First-principles data

Formula  Space group  Case  Functional  Remark  Result  measured
Nb₃TeIBr₃Cl₃  #156  -  DD-r²SCANH with spin-orbit coupling  -  bandgap difference (lowest direct − fundamental, DD-r2SCANH) 0.00 eV  -
cesium hexafluorotantalate  #148  -  r²SCAN+rVV10  -  bulk elastic modulus 20 GPa  -
YTh2H6  P-62m  -  r2SCAN meta-GGA  -  formation enthalpy -0.44 eV atom⁻¹  -
La4Ni2O9  P2/c  -  r²SCAN+U  -  density ρ 7.07 g cm⁻³; energy above the convex hull of competing phases 87 meV atom⁻¹  -
ScAl₇N₈  #156  -  r2SCAN meta-GGA  -  bulk elastic modulus 199 GPa  -
Er₇In₉O₂₄  #148  -  r2SCAN meta-GGA  4f levels left out  computed energy band gap 2.60 eV  -
bismuthinite (bismuth(III) sulfide)  #62  -  r²SCAN+D4  -  cell volume per atom 25.3 Å^3/atom  volume 25.11 Å³/atom (diffraction)
Ta₄CN  #12  -  Eliashberg theory (on r²SCAN's linear response, with PBEsol's spin-orbit correction)  -  r2SCAN electronic specific heat coefficient γ, including any spin-orbit correction 8.03 mJ/(mol K²); superconducting transition temperature from anisotropic Eliashberg theory in r2SCAN, including any correction for spin-orbit coupling 1.4 K; λ_e-ph 0.48; isotropic Migdal–Eliashberg critical temperature 1.3 K; intrinsic London penetration depth from r²SCAN, with any correction for spin-orbit coupling 45 nm; intrinsic coherence length ξ_0 (r²SCAN, SOC-corrected where applicable) 463 nm  -
YSc₂P₂S  #71  -  DFT (PBEsol)  -  net magnetization 0.00 Bohr magnetons per atom  -
PN₃H₆F₂  #155  -  r²SCAN+rVV10  -  net magnetization 0.00 Bohr magnetons per atom  -
Ga₂GeTe  #122  -  G₀W₀@r²SCAN (with r²SCAN's spin-orbit coupling added)  -  computed lowest direct G₀W₀ quasiparticle gap including SOC 1.01 eV; computed offset of the smallest direct gap above the band gap in G0W0 with SOC 0.00 eV  -
LiAg₂Sb  #59  -  r2SCAN meta-GGA  -  energy above the convex hull of competing phases 3 meV atom⁻¹; cohesive energy (E_coh) 2.72 eV atom⁻¹; density of states at the Fermi level 0.06 per eV per atom  -
Hg₂WO₅  #1  (101) slab  r2SCAN meta-GGA  -  surface energy σ 0.20 J m-2  -
Tm₆C₂O₂N  #164  spin-orbit: if heavy  r2SCAN meta-GGA  -  electrical resistivity of a square nanowire 8 nm wide at room temperature (r2SCAN, with any SOC correction) 38.6 micro-ohm cm  -
Ba₄HgSi  #11  -  DFT (PBEsol)  -  computed energy band gap 0.00 eV  -
bismuth  #229  spin-paired calculation  r²SCAN+rVV10  -  cell volume per atom 30.6 Å^3/atom  Bi (R-3m): volume 35.39 Å³/atom (diffraction)
LaNiSi  #109  -  r2SCAN meta-GGA  -  formation enthalpy -0.73 eV atom⁻¹  -
C  Immm  -  r²SCAN+rVV10  -  density ρ 1.95 g cm⁻³; energy above the convex hull of competing phases 426 meV atom⁻¹; cohesive energy (E_coh) 7.28 eV atom⁻¹  density 2.25 g/cm³ (3D-polymerized body-centred orthorhombic, phase C, polycrystal, quenched from 13 GPa, 670 K, direct density measurement); C (diamond, Fd-3m): cohesive energy 7.36 eV per atom (bulk 3D crystal)
Ti5Si3  I4/mcm  spin-orbit: if heavy  linear response in r²SCAN  -  λ_e-ph 0.36  -
Au₃Sn  #221  -  r²SCAN+rVV10  -  density ρ 15.77 g cm⁻³; cohesive energy (E_coh) 3.70 eV atom⁻¹; density of states at the Fermi level 0.338 per eV per atom  -
RbLaIn4I8  I-4  -  r²SCAN+rVV10  -  bulk elastic modulus 17 GPa  -
Cu₃AsO₃  #161  spin-paired calculation  r²SCAN+U  -  bulk elastic modulus 19 GPa  -
BeCdSn₂P₄  #82  -  r2SCAN meta-GGA  -  lattice thermal conductivity along the a axis at room temperature from the Boltzmann transport equation with r2SCAN 18.53 W/m·K; BTE-calculated b-direction phonon thermal conductivity κ_ph at room temperature in r2SCAN 18.53 W/m·K; κ_L,c(300 K) from DFT (r2SCAN) + phonon BTE 17.21 W/m·K; κ-weighted median phonon MFP (r2SCAN, BTE, 300 K) 390.9 nm; directionally averaged lattice thermal conductivity κ_l at room temperature for a monoisotopic composition (Peierls–Boltzmann equation, r2SCAN) 19.44 W/m·K; fractional four-phonon contribution to the inverse lifetime of heat-carrying phonons at room temperature from Boltzmann transport theory at the r2SCAN level 7.7 %  -
Rb₂CdSiTe₂Se₂  #42  -  r²SCANh  -  computed energy band gap 2.50 eV  -